First-principles data

WMoIrAg (#25) by SevenNet-0 (machine-learned potential) (remark: doubtful: it relaxed to a cell whose proportions differ from the given one's by over 8%) -> volume 15.7 Å³/atom
HfO2 (#29) by DFT (LDA) -> volume 10.7 Å³/atom [experiment: HfO2 (P21/c): volume = 11.53 Å³/atom (diffraction)]
GeS, sheet, +0.75% uniaxial strain along a shortest lattice vector by HSE06@PBE -> calculated band gap 2.42 eV
CdInGaSe4 (#82), -4.5% biaxial (110) strain at constant perpendicular cell length by GLLB-SC -> electron effective mass 0.14 m_e
ordered Cd0.25Mg0.5Zn0.25Te (#111), ε_[100] = +2%, uniaxial by DFT-PBEsol -> energy relative to the unstrained cell 0.978 meV/atom, uniaxial stress, positive in tension 0.526 GPa
chalcopyrite CuGaTe2 by PET-MAD-S 1.6 (machine-learned potential) -> volume 27.4 Å³/atom
NbMo (#65) by MACE-MPA-0 (machine-learned potential) (remark: without LO-TO splitting) -> highest zone-center phonon 226 cm-1
ordered Hf0.5Zr0.5O2 (#47) by DFT (LDA) -> calculated smallest direct gap 3.442 eV
AgScO2 (#160), cell parameters taken from AgGaO2 by DFT-PBE -> calculated band gap 1.93 eV [experiment: unstrained AgScO2 (R-3m): optical gap = 3.8 eV (powder, diffuse reflectance)]
InNbO4 (P2/c), +3.6% shear strain between [001] and [010] by DFT-PBE -> electron effective mass 1.13 m_e
HfSe2 (#225) by DFT (LDA) -> volume 22.1 Å³/atom
CaGa2P2 (#194) by vdW-DF-C09 -> formation energy -0.72 eV/atom
Na3Ba2VO6 (#70) by PBE+U -> volume 15.7 Å³/atom
HfNbTi2Si4 (#47), biaxially strained by +1% in the (001) plane by DFT-PBEsol -> longest distance from Si to its first shell of neighbours 2.980 Å, strain normal to the (001) plane -1.013 %
Na2O (#224) by hybrid DFT (HSE06) -> calculated smallest direct gap 1.775 eV
Ba2TiNbS6 (P-3m1) by DFT-PBEsol -> formation energy -1.89 eV/atom
FePt3Ni2 (P2/m) by WC -> calculated band gap 0.00 eV
Ta2NbMoCo8 (#156), ε_[0001] = -1.6%, uniaxial by DFT-PBEsol -> magnetic moment 0.43 μB/atom
Ni2Ag3Cu2Ga (#47), biaxially strained by -1% in the (001) plane by vdW-DF-cx (remark: doubtful: it includes the strain energy of another functional's geometry) -> energy relative to the unstrained cell -1.707 meV/atom
CoNiSi4 (P4/mmm), +1% uniaxial strain along [001] by GFN1-xTB (tight binding) -> volume 14.2 Å³/atom
PdPtNi6 (#123) by LAK -> density of states within about 0.2 eV of the Fermi level 1.104 states/eV per atom, spin polarisation near the Fermi level -74.23 %, largest spin moment on one atom 0.945 μB
6H-ZnSe (#186), ε_[1-100] = +1.5%, uniaxial by DFT-PBEsol -> lattice constant a 4.018 Å, lattice constant c 19.47 Å, density 5.338 g/cm³, mean distance to the nearest neighbour 2.440 Å, shortest distance from Se to its first shell of neighbours 2.438 Å, longest distance from Se to its first shell of neighbours 2.451 Å [experiment: unstrained ZnSe (F-43m): density = 5.3 g/cm³ (polycrystal, hot-pressed)]
IrNi5Cu2Al8 (#65) by DFT-PBEsol -> lattice constant a 5.827 Å, lattice constant b 8.213 Å, lattice constant c 8.199 Å, density 7.013 g/cm³, mean distance to the nearest neighbour 2.497 Å, shortest distance from Ni to its first shell of neighbours 2.462 Å
α-quartz SiO2 (P3221), +3% uniaxial strain along [0001], other dimensions held by DFT-PBE -> static dielectric constant 4.6 [experiment: unstrained SiO2 (quartz, P3121): static permittivity = 4.34]
LiCuO (#139) by DFT-PBEsol -> density 4.292 g/cm³, mean distance to the nearest neighbour 1.869 Å, lattice constant a 8.353 Å, lattice constant c 3.836 Å, shortest distance from Cu to another atom 1.831 Å [experiment: a = 8.514, c = 3.809 Å (diffraction)]
NiAs-type MoN, ε_[0001] = +0.5%, uniaxial by MACE-MPA-0 (machine-learned potential) -> volume 10.3 Å³/atom [experiment: unstrained MoN (P63mc): volume = 10.01 Å³/atom (diffraction)]
ScHfCo2 (#225) by DFT-PBE -> lattice constant a 6.289 Å, density 9.114 g/cm³, mean distance to the nearest neighbour 2.723 Å
MoSeTe (P63mc), +1% biaxial strain in the (0001) plane by PBE+D2 -> volume 23.2 Å³/atom
Nb4VSe8 (#194) by r²SCAN+D3(BJ) -> density of states within about 0.4 eV of the Fermi level 0.354 states/eV per atom, spin polarisation near the Fermi level 16.38 %, largest spin moment on one atom 1.904 μB
GaAl2PAs2 (#156), ε_[0001] = +1%, uniaxial by GLLB-SC -> calculated band gap 2.19 eV
Ba2SnPbO6 (#225), biaxially strained by +0.8% in the (110) plane by DFT-PBEsol -> energy relative to the unstrained cell 1.405 meV/atom, mean in-plane stress, positive in tension 2.047 GPa
ordered PbZr0.5Ti0.5O3 (#160) by DFT (r2SCAN) (remark: doubtful: it includes the strain energy of another functional's geometry) -> formation energy -2.66 eV/atom